chalcopyrite MgSiP2 (space group I-42d), Re substituting for Mg, 25% Re by r2SCAN => a-axis length 5.589 angstrom, cell parameter along the c axis 10.42 angstrom, average bond length at the dopant site (4 nearest neighbors) 2.314 angstrom, change in average atomic volume -2.496 %
In3Te(11-20) (space group No. 166), thickness t = 8.2 Å by LDA => mean density of states in a window of roughly ±0.2 eV centred on EF 0.428 states/eV per atom
MgCd2Sn2Se5 (space group R3m), (11-20) surface, 4.1 Å film by HSE06 => calculated bandgap 2.76 eV
Hf4Zr4MoW3Ir4 (space group No. 215) by LDA => mean density of states in a window of roughly ±0.4 eV centred on EF 0.739 states/eV per atom, mixing energy relative to HfZrMoIr and HfZrWIr in the F-43m structure 0.220 meV/atom
InGa7N8 (space group No. 6), aluminum at the gallium position (AlGa) (site 2 of 7), substitution level 1/14 by vdW-DF (remark: doubtful: it includes the strain energy of another functional's geometry) => substitution energy -2.20 eV
Ru2Si (space group Pnma), Li substituting for Si, 1 in 8 by optB88-vdW (remark: doubtful: it includes the strain energy of another functional's geometry) => substitution energy 2.00 eV
Rb2Pd3S4(010) (space group No. 70), thickness t = 10.7 Å by PBEsol => E_surf 0.86 J m⁻²
Mn3Fe(100) (space group No. 139), thickness t = 8.7 Å by PBEsol (remark: doubtful) => calculated bandgap 0.00 eV
Nb2Mn3Rh (space group P63/mmc), Ru substituting for Rh, 1 in 6 by HSE06 => substitution energy 0.58 eV
Ba3Sr2CaO6 (space group No. 189) by PBEsol => V/N 17.7 Å³ per atom
chalcopyrite AgGaS2 by AM05 => calculated max. energy gap near EF 1.081 eV, calculated E_LUMO − E_HOMO 1.081 eV [expt.: band gap = 2.62 eV (298 K)]
CeTeCl, (001) film, about 8 Å thick, with S for the outermost Te by HSE12s => largest on-site spin moment 0.993 μ_B
GeSi3 (space group No. 157), neutral lithium at an interstitial site (Li_i), Si-rich limit, 72-atom supercell by LDA (remark: doubtful: it includes the strain energy of another functional's geometry) => E_f -0.07 eV
chalcopyrite AgGaTe2, selenium at the gallium position (SeGa), substitution level 1/8 by HSE03 => calculated max. energy gap near EF 0.524 eV, calculated E_LUMO − E_HOMO 0.390 eV, total spin magnetic moment of the cell 1 μ_B, largest on-site spin moment 0.312 μ_B [expt.: undoped AgGaTe2 (chalcopyrite, I-42d): band gap = 1.35 eV]
WPd4Au(110) (space group No. 47), thickness t = 9.1 Å by EAM (force field) => E_surf 1.48 J m⁻²
BaNiO2 (space group No. 63) by r2SCAN => a-axis length 5.707 angstrom, b-axis lattice constant 9.255 angstrom, cell parameter along the c axis 4.749 angstrom, D_calc 6.038 g/cm³, average nearest-neighbor distance ⟨dNN⟩ 2.081 angstrom, minimum interatomic distance 1.875 angstrom [expt.: a = 5.735, b = 9.19, c = 4.755 Å (diffraction, on the paper's own axes)]
HfZrFe4 (space group No. 216), ruthenium at the iron position (RuFe), substitution level 1/16 by LDA => mean density of states in a window of roughly ±0.4 eV centred on EF 1.171 states/eV per atom, spin polarization near the Fermi level -17.52 %, total spin magnetic moment of the cell 19.83 μ_B, largest on-site spin moment 1.497 μ_B
Co6BPb2 (space group No. 225) by LDA => magnetic moment per atom 0.35 μB per atom
Ta6VC7 (space group R-3m) by r2SCAN => a-axis length 3.135 angstrom, cell parameter along the c axis 53.40 angstrom
Y2Pt6Al(001) (space group No. 12), thickness t = 12.0 Å by HSE06 (remark: doubtful: it includes the strain energy of another functional's geometry) => E_surf 0.85 J m⁻²
Sn2Se3 (space group No. 166) by PBEsol+D3(BJ) => formation energy -0.44 eV/atom
SrMg6Al2 (space group No. 123) by r2SCAN => mean density of states in a window of roughly ±0.4 eV centred on EF 0.372 states/eV per atom, G_VRH 23.87 GPa, VRH-averaged elastic modulus E 59.96 GPa, C11 70.92 GPa, C12 17.87 GPa, C13 34.94 GPa
SrMnSb2 (space group P4/nmm), (100) surface, 4.4 Å film by BLYP (remark: not the ground state) => magnetic moment per atom 0.92 μB per atom
CoCu6Al(11-20) (space group No. 166), thickness t = 10.1 Å by HISS => calculated bandgap 0.00 eV
Zr3SnN (space group No. 63) by optB88-vdW => mean density of states in a window of roughly ±0.4 eV centred on EF 0.518 states/eV per atom
Al4TiGeO10 (space group No. 38) by PBEsol => G_VRH 99.44 GPa, VRH-averaged elastic modulus E 255.6 GPa, Poisson's ratio (Hill) 0.285
VPt2S3Se3 (space group No. 8) by rev-vdW-DF2 => V/N 19.6 Å³ per atom
Au4In3Sn3Sb2 (space group Cm), neutral Au vacancy (next to 5 In and 3 Sb), 36-atom cell by HSEsol => mean density of states in a window of roughly ±0.4 eV centred on EF 0.352 states/eV per atom
ZrAgAl(11-20) (space group No. 194), thickness t = 4.5 Å by HSE06 (remark: doubtful: it includes the strain energy of another functional's geometry) => E_surf 1.40 J m⁻²
Sc3NiPtCu3 (space group No. 190) by LDA => mean density of states in a window of roughly ±0.4 eV centred on EF 0.729 states/eV per atom
Ca2Zn2Bi3 (space group No. 2), lead at the bismuth position (PbBi) (next to 1 Bi, 6 Ca and 1 Zn), substitution level 1/12 by N12 => mean density of states in a window of roughly ±0.4 eV centred on EF 0.203 states/eV per atom
Mg2SeI2, tellurium at the selenium position (TeSe) in a sheet, substitution level 1/9 by r2SCAN => ionization potential (IP) 6.46 eV